Computed values

rev-vdW-DF2 predicts that ordered Zn0.5Hg0.5Te [P2_1/m] has a mean distance from the Te site to its first shell of neighbours of 2.770 Å.
HSE06+D3(BJ) gives C18H10Cl2O2S2 [P21/c] a formation energy of -0.12 eV per atom.
DFT-r2SCAN gives YbH4As2 [I4_1/amd] a mean electron effective mass of 0.46 electron masses.
DFT (LDA) predicts that PbF4 [C2/c] has a mean electron effective mass of 0.42 electron masses.
DFT-r2SCAN gives La2ScAg [I4/mmm] a volume of 28.5 Å³ per atom.
DFT-PBEsol predicts that SnHg3S4 [P-43m] (-1% biaxial strain in the (001) plane) has a calculated smallest direct gap of 0.947 eV.
vdW-DF2 gives LiFeBr2I2 [C2] (-1.5% biaxial strain in the (001) plane) a mean electron effective mass of 4.88 electron masses.
rev-vdW-DF2 gives ordered GaSe0.75S0.25 [P6_3mc] (+2.4% uniaxial strain along [1-100]) a mean electron effective mass of 0.11 electron masses.
DFT-r2SCAN gives TaWV2C4 [C2/m] a mean distance from the Ta site to its 6 nearest neighbours of 2.185 Å.
DFT (LDA) gives TlInB2O6 [R-3] a volume of 10.8 Å³ per atom.
rev-vdW-DF2 predicts that WSBr4 [P-1] (at 0.5 GPa) has a mean electron effective mass of 2.42 electron masses.
SevenNet-0 (machine-learned potential) predicts that CoPt2Ni9 [P4/mmm] (-0.8% uniaxial strain along [100]) has an energy relative to the unstrained cell of 0.225 meV/atom and a uniaxial stress, positive in tension of -0.750 GPa.
r2SCAN+D3(BJ)+SOC gives Au5Zn3 [P4/mmm] (at 20 GPa) a volume of 14.2 Å³ per atom.
DFT-r2SCAN gives Cu2CdSiSe3Te [Cm] a calculated smallest direct gap of 0.695 eV.
vdW-DF2 gives ScZrBi [I4/mmm] a volume of 26.3 Å³ per atom.
PBEsol+DMFT predicts that Cs2NiF4 [I4/mmm] has a largest lasting moment of a d shell in the paramagnet of 1.938 μB and a largest instantaneous moment of a d shell of 1.954 μB.
PET-MAD-S 1.6 (machine-learned potential) gives InYAl [P-62m] a bulk modulus of 57 GPa.
DFT-PBEsol gives TbMnSb2 [P4/nmm] (-1.2% biaxial strain in the (001) plane) a net magnetic moment of 1.45 μB per atom.
DFT (LDA) predicts that Ca2TeF2 [P-3m1] (-1% biaxial strain in the (11-20) plane) has a volume of 19.4 Å³ per atom.
In experiments on In0.75Al0.25P (alloy, P63mc), the band gap is 2.05 eV (nanostructure, 300 K, cathodoluminescence). DFT (LDA) predicts that ordered In0.75Al0.25P [R-3m] (-1.5% uniaxial strain along [0001]) has a calculated band gap of 0.00 eV.
DFT-r2SCAN predicts that BeZn4Se3Te2 [Imm2] has a formation energy of -0.70 eV per atom.
rev-vdW-DF2 predicts that octahydridosilsesquioxane (Si2O3H2) [R-3] has a median energy of the optical transitions of 11.17 eV.
rVV10 predicts that C6H6N2O2Se [P-1] has a mean electron effective mass of 2.34 electron masses.
SevenNet-0 (machine-learned potential) gives MgZr4Co5 [P4/mmm] a formation energy of -0.21 eV per atom.